Calculated properties

r²SCAN gives AlFeSc₂C (P4/mmm, tetragonal) (at 12 GPa) a mean atomic volume of 13.9 Å3/atom. In experiments on CuLiS (phase not stated), the optical gap is 2.5 eV (assuming forbidden direct transition, sputtered film, optical transmission and reflection). HSE predicts that CuLiS (Pnma, orthorhombic) has a calculated band gap E_g of 1.91 eV. PET-OMat-S (machine-learned potential) gives Ni₅PtSi₆ (Pmm2, orthorhombic) (remark: doubtful; without LO-TO splitting) an ω_max(Γ) of 408 1/cm. r2SCAN+D3(BJ)-ATM gives Sr₄Te₃ (R3̄m, rhombohedral) a calculated band gap E_g of 0.00 eV. rev-vdW-DF2 predicts that Mo₂ZrHfS₄Se₄ (C2/m, monoclinic) has an electronic DOS in a window of about ±0.4 eV centered on the Fermi energy of 0.345 states/eV per atom. GGA-PBEsol predicts that Fe4IrRhSi2 (P-4m2) has an a of 4.068 Å, a c of 5.710 Å, a mass per unit volume of 10.10 g/cm^3 and an average nearest-neighbor distance of 2.481 Å. HSE gives TaTiRuO₆ (P4₂nm, tetragonal) (-1.5% biaxial strain in the (001) plane) a net magnetization of 0.11 μB per atom. r²SCAN predicts that IrW (Cmmm, orthorhombic) has a longest Ir bond length in the first coordination shell of 2.779 Å. As measured, unstrained VYO4 (I41/amd) has a volume of 13.28 Å³/atom (diffraction). HSE predicts that scheelite-type VYO₄ (-3% uniaxial strain along [001]) has a mean atomic volume of 11.6 Å3/atom. r²SCAN gives Cu₂NiCo₃ (P4mm, tetragonal) (+1% biaxial strain in the (001) plane, other dimensions held) an electronic DOS in a window of about ±0.2 eV centered on the Fermi energy of 0.650 states/eV per atom, a spin polarization P close to the Fermi level of -58.44 %, a maximum atom-resolved spin moment of 1.953 Bohr magnetons, a strain energy per atom of 2.691 meV per atom and an average in-plane normal stress (+ tensile, − compressive) of 4.028 GPa. rev-vdW-DF2 gives 6R-TaSe2 (R3m) (+0.5% uniaxial strain along [11-20]) an electronic DOS in a window of about ±0.2 eV centered on the Fermi energy of 0.628 states/eV per atom. r2SCAN+rVV10 gives CAsF₅N₂OS₂ (P2₁/c, monoclinic) (remark: doubtful) a hole eff. mass (directional harmonic avg.) of 8.874 m_e.